Simulation summary

Ag6AsPS6 (R3), at 1 GPa / r2SCAN meta-GGA / ΔV/V0 -2.920 %
C10H5ClO3 (P-1), at 6 GPa / DD-r2SCANH / calculated Eg^dir 4.825 eV
SiGe (P63mc) / GGA-PBEsol / bulk modulus 81 GPa
Pb2ZnTi (P4/mmm) / WC / DOS within ~0.2 eV of EF 0.661 states/eV per atom / polycrystalline shear modulus in the Voigt-Reuss-Hill approximation 18.97 GPa / Hill Young's modulus EH 52.33 GPa / second-order elastic constant C11 106.9 GPa / second-order elastic constant C12 39.49 GPa / second-order elastic constant C13 61.55 GPa
TaSeS (Pm) / r2SCAN+D3(BJ) / lattice parameter along the a axis 5.886 Å / b-axis lattice constant 3.408 Å / c-axis lattice parameter 12.54 Å / ρ_calc 7.833 g/cm3 / mean nearest-neighbor separation 2.496 Å / lattice angle β of the conventional cell 100.1 degrees
In4TlI5 (R-3m) / PET-OMat-S (machine-learned potential) / E_f -0.63 eV/atom
Al2Cr3C2 (Cmmm) / PET-OMat-S (machine-learned potential) (remark: not the ground state) / E_f 0.19 eV/atom
Pb3SnCo8Mn4 (Pm-3m), uniaxial [001] strain of +1.6%, laterally clamped / r2SCAN meta-GGA / DOS within ~0.4 eV of EF 0.625 states/eV per atom / spin polarisation in the vicinity of the Fermi level -14.79 % / largest single-site spin moment (m_max) 3.611 Bohr magnetons
Rh3IrZr2 (R-3m) / PET-OMat-S (machine-learned potential) (remark: without LO-TO splitting) / highest optical phonon frequency at Γ 298 cm^-1
Ag3BiSe4 (P-43m) / PET-MAD-S 1.6 (machine-learned potential) / polycrystalline shear modulus in the Voigt-Reuss-Hill approximation 7.28 GPa / Hill Young's modulus EH 20.70 GPa / second-order elastic constant C11 50.13 GPa / second-order elastic constant C12 41.59 GPa / second-order elastic constant C44 10.40 GPa / ν (Hill average) 0.422
Hf2Cr2C3 (R3m), -1% (10-10) biaxial strain / AM05 (remark: doubtful: the average over energy may be far from the value at the Fermi level itself, and can even change the other way) / DOS within ~0.2 eV of EF 0.291 states/eV per atom
AuLaO2 (Pnnm), +1% (010) biaxial strain / HSE06+BSE / index of refraction at 589 nm (excitons included) 2.510
Zn4Cd6SeSTe8 (P1) / GGA-PBEsol / effective mass of electrons 0.07 m_e
Ca3SiO (Imma), uniaxial [100] strain of +2%, laterally clamped / HSEsol / calculated band gap 0.51 eV [experiment: unstrained Ca3SiO (Imma): band gap = 0.87 eV (powder, diffuse reflectance)]
CrV2MoN4 (P-3m1) / DFT-LDA / DOS within ~0.2 eV of EF 0.396 states/eV per atom
Ge2SeTe, sheet / GW (G0W0@r2SCAN) / calculated Eg^dir 1.094 eV
CdN6 (P21/c) / rev-vdW-DF2 / cell volume per atom 14.8 Å³ per atom
Ni7Zn3 (C2/m), spins alternating (010) planes / optB86b-vdW / total magnetic moment per atom 0.00 μB/atom
Sb2RuFeO6 (P4/mmm) / r2SCAN meta-GGA / DOS within ~0.2 eV of EF 0.284 states/eV per atom / spin polarisation in the vicinity of the Fermi level -45.40 % / largest single-site spin moment (m_max) 4.007 Bohr magnetons
CdLi4N2 (C2/m), -2.4% (0001) biaxial strain / HSE06 hybrid DFT / calculated Eg^dir 2.287 eV / harmonic mean of the directional hole effective masses 1.096 m_e / median optical transition energy 4.736 eV
MoCrSrO6 (Cm) / HSE06 hybrid DFT / total magnetic moment per atom 0.22 μB/atom
NiRu2Mo (P4/mmm), in the NbRu2Ni lattice / r2SCAN meta-GGA / mean nearest-neighbor separation 2.674 Å / mean distance between the molybdenum site and the 12 closest atoms 2.687 Å
PtTiZr2Se8 (P2/m), 1 GPa / r2SCAN+D3(BJ) / cell volume per atom 22.9 Å³ per atom
Rh7Ti (Fm-3m) / r2SCAN+SOC (remark: doubtful: the k-mesh, or the interpolation on it, may be too coarse) / DOS within ~0.2 eV of EF 0.845 states/eV per atom